DFT results

We ran HSE on Sc6CuAuIn4 [I4/mmm] (+3% biaxial strain in the (001) plane, other dimensions held) and found that its density of states within about 0.4 eV of the Fermi level is 0.484 states/eV per atom, its energy relative to the unstrained cell is 19.15 meV/atom and its mean in-plane stress, positive in tension is 4.562 GPa.
We ran r²SCAN on Hf2CSn [R-3m] and found that its formation energy is -0.80 eV/atom.
Experimentally, unstrained TiSi2 (Fddd) has a volume of 14.14 Å³/atom (diffraction). When C49 TiSi2 [Cmcm] (-2% biaxial strain in the (100) plane) is calculated with HISS, the volume is 13.4 Å³/atom.
When SnAg2Cu2Sb [P4mm] is calculated with MACE-MPA-0 (machine-learned potential), the formation energy is 0.05 eV/atom.
We ran r²SCAN on Mo5Si [Cmmm] and found that its density is 9.354 g/cm³, its mean distance to the nearest neighbour is 2.678 Å, its lattice constant a is 4.312 Å, its lattice constant b is 13.10 Å, its lattice constant c is 3.191 Å and its mean distance from Mo to its 14 nearest neighbours is 2.874 Å.
We ran r²SCAN+SOC on Al3Ni2Mn [P4/mmm] and found that its magnetic moment is 0.43 μB/atom.
When HfCs2F6 [Fm-3m] is calculated with GGA-PBEsol, the mean electronic relative permittivity is 2.151, the long-wavelength refractive index (mean over directions) is 1.467, the birefringence (extraordinary less ordinary index) is 0.000 and the lowest optical phonon at the zone centre (negative if imaginary) is 14.83 cm⁻¹.
We ran r²SCAN on InRh2Zn [Fm-3m] (keeping the FeRh2In lattice) and found that its calculated band gap is 0.00 eV.